Simulation summary

When ordered Sn₀.₅Si₀.₅O₂ [I-4] is calculated with HSE06, the phonon thermal conductivity in the direction of highest conductivity at 300 K from HSE06 Boltzmann transport calculations is 2.92 W/m·K.

When Ho2O2S [P-3m1] (temperature: 300) is calculated with HSE06, the phonon thermal conductivity in the direction of highest conductivity at 300 K from HSE06 Boltzmann transport calculations is 16.52 W/m·K, the mean lattice contribution to the thermal conductivity at 300 K with all elements monoisotopic (Boltzmann equation, HSE06) is 14.69 W/m·K, the relative weight of the four-phonon channel in the scattering of phonons that carry heat, from HSE06-based Boltzmann transport at 300 K is 4.4 %, the cutoff MFP giving half of the total lattice thermal conductivity at 300 K by the BTE with the HSE06 hybrid functional is 54.3 nm, the phonon thermal conductivity along a at 300 K from the BTE with HSE06 force constants is 16.52 W/m·K and the lattice thermal conductivity κb at 300 K from HSE06 BTE calculations is 16.52 W/m·K.

We ran HSE06 on Mg₂GaAsN₄ [Pmn2₁] and found that its phonon thermal conductivity in the direction of highest conductivity at 300 K from HSE06 Boltzmann transport calculations is 68.55 W/m·K.

When wolframite InNbO₄ (temperature: 300) is calculated with HSE06, the phonon thermal conductivity in the direction of highest conductivity at 300 K from HSE06 Boltzmann transport calculations is 11.73 W/m·K, the mean lattice contribution to the thermal conductivity at 300 K with all elements monoisotopic (Boltzmann equation, HSE06) is 9.19 W/m·K, the relative weight of the four-phonon channel in the scattering of phonons that carry heat, from HSE06-based Boltzmann transport at 300 K is 4.3 %, the cutoff MFP giving half of the total lattice thermal conductivity at 300 K by the BTE with the HSE06 hybrid functional is 35.2 nm, the phonon thermal conductivity along a at 300 K from the BTE with HSE06 force constants is 9.51 W/m·K and the lattice thermal conductivity κb at 300 K from HSE06 BTE calculations is 6.38 W/m·K.

We ran HSE06 on alpha-NaFeO2-type SrHfN₂ and found that its phonon thermal conductivity in the direction of highest conductivity at 300 K from HSE06 Boltzmann transport calculations is 8.73 W/m·K and its ΔκL/κL from natural to isotopically pure composition (HSE06, 300 K) is 0.5 %.

We ran HSE06 on Ca₂Hf₇O₁₆ [R-3] and found that its phonon thermal conductivity in the direction of highest conductivity at 300 K from HSE06 Boltzmann transport calculations is 4.50 W/m·K.

When CuMg₂InSe₄ [I-42m] (temperature: 300) is calculated with HSE06, the phonon thermal conductivity in the direction of highest conductivity at 300 K from HSE06 Boltzmann transport calculations is 6.58 W/m·K, the mean lattice contribution to the thermal conductivity at 300 K with all elements monoisotopic (Boltzmann equation, HSE06) is 6.40 W/m·K, the relative weight of the four-phonon channel in the scattering of phonons that carry heat, from HSE06-based Boltzmann transport at 300 K is 21.0 %, the cutoff MFP giving half of the total lattice thermal conductivity at 300 K by the BTE with the HSE06 hybrid functional is 90.1 nm, the phonon thermal conductivity along a at 300 K from the BTE with HSE06 force constants is 6.58 W/m·K and the lattice thermal conductivity κb at 300 K from HSE06 BTE calculations is 6.58 W/m·K.

When SrMg₂Ga₂N₄ [Cm] is calculated with HSE06, the phonon thermal conductivity in the direction of highest conductivity at 300 K from HSE06 Boltzmann transport calculations is 13.13 W/m·K and the ΔκL/κL from natural to isotopically pure composition (HSE06, 300 K) is 1.77 %.

We ran HSE06 on Sr₆HfO₈ [Fm-3m] and found that its phonon thermal conductivity in the direction of highest conductivity at 300 K from HSE06 Boltzmann transport calculations is 4.51 W/m·K.

We ran HSE06 on LaSiTe₃ [P2₁/c] and found that its phonon thermal conductivity in the direction of highest conductivity at 300 K from HSE06 Boltzmann transport calculations is 1.00 W/m·K.

When Sc₂O₂Se [P-3m1] (temperature: 300) is calculated with HSE06, the phonon thermal conductivity in the direction of highest conductivity at 300 K from HSE06 Boltzmann transport calculations is 12.36 W/m·K, the mean lattice contribution to the thermal conductivity at 300 K with all elements monoisotopic (Boltzmann equation, HSE06) is 12.06 W/m·K, the relative weight of the four-phonon channel in the scattering of phonons that carry heat, from HSE06-based Boltzmann transport at 300 K is 4.8 %, the cutoff MFP giving half of the total lattice thermal conductivity at 300 K by the BTE with the HSE06 hybrid functional is 27.5 nm, the phonon thermal conductivity along a at 300 K from the BTE with HSE06 force constants is 12.36 W/m·K and the lattice thermal conductivity κb at 300 K from HSE06 BTE calculations is 12.36 W/m·K.

When Si3N4 (P63/m) is measured, the thermal conductivity is 69 W/(m K) (in the basal plane, 300 K). When beta-Si₃N₄ [P6₃/m] (temperature: 300, grain: 1) is calculated with HSE06, the phonon thermal conductivity in the direction of highest conductivity at 300 K from HSE06 Boltzmann transport calculations is 325.25 W/m·K, the mean lattice contribution to the thermal conductivity at 300 K with all elements monoisotopic (Boltzmann equation, HSE06) is 210.91 W/m·K, the relative weight of the four-phonon channel in the scattering of phonons that carry heat, from HSE06-based Boltzmann transport at 300 K is 1.8 %, the cutoff MFP giving half of the total lattice thermal conductivity at 300 K by the BTE with the HSE06 hybrid functional is 240.3 nm, the phonon thermal conductivity along a at 300 K from the BTE with HSE06 force constants is 137.87 W/m·K and the lattice thermal conductivity κb at 300 K from HSE06 BTE calculations is 137.87 W/m·K.

When MgHgZn₂O₄ [I-42m] (temperature: 300) is calculated with HSE06, the phonon thermal conductivity in the direction of highest conductivity at 300 K from HSE06 Boltzmann transport calculations is 6.79 W/m·K, the mean lattice contribution to the thermal conductivity at 300 K with all elements monoisotopic (Boltzmann equation, HSE06) is 6.27 W/m·K, the relative weight of the four-phonon channel in the scattering of phonons that carry heat, from HSE06-based Boltzmann transport at 300 K is 22.0 %, the cutoff MFP giving half of the total lattice thermal conductivity at 300 K by the BTE with the HSE06 hybrid functional is 47.1 nm, the phonon thermal conductivity along a at 300 K from the BTE with HSE06 force constants is 6.79 W/m·K and the lattice thermal conductivity κb at 300 K from HSE06 BTE calculations is 6.79 W/m·K.

In experiments on CdGeP2 (I-42d), the thermal conductivity is 11 W/(m K) (298 K). When chalcopyrite CdGeP₂ (temperature: 300) is calculated with HSE06, the phonon thermal conductivity in the direction of highest conductivity at 300 K from HSE06 Boltzmann transport calculations is 15.55 W/m·K, the mean lattice contribution to the thermal conductivity at 300 K with all elements monoisotopic (Boltzmann equation, HSE06) is 16.08 W/m·K, the relative weight of the four-phonon channel in the scattering of phonons that carry heat, from HSE06-based Boltzmann transport at 300 K is 11.0 %, the cutoff MFP giving half of the total lattice thermal conductivity at 300 K by the BTE with the HSE06 hybrid functional is 395.8 nm, the phonon thermal conductivity along a at 300 K from the BTE with HSE06 force constants is 15.50 W/m·K and the lattice thermal conductivity κb at 300 K from HSE06 BTE calculations is 15.50 W/m·K.

When ZnBe₂Te₃ [Cc] (temperature: 300) is calculated with HSE06, the phonon thermal conductivity in the direction of highest conductivity at 300 K from HSE06 Boltzmann transport calculations is 19.01 W/m·K, the mean lattice contribution to the thermal conductivity at 300 K with all elements monoisotopic (Boltzmann equation, HSE06) is 19.57 W/m·K, the relative weight of the four-phonon channel in the scattering of phonons that carry heat, from HSE06-based Boltzmann transport at 300 K is 7.2 %, the cutoff MFP giving half of the total lattice thermal conductivity at 300 K by the BTE with the HSE06 hybrid functional is 229.1 nm, the phonon thermal conductivity along a at 300 K from the BTE with HSE06 force constants is 18.88 W/m·K and the lattice thermal conductivity κb at 300 K from HSE06 BTE calculations is 16.89 W/m·K.

We ran HSE06 on AgInGeSe₄ [I-4] and found that its phonon thermal conductivity in the direction of highest conductivity at 300 K from HSE06 Boltzmann transport calculations is 2.35 W/m·K.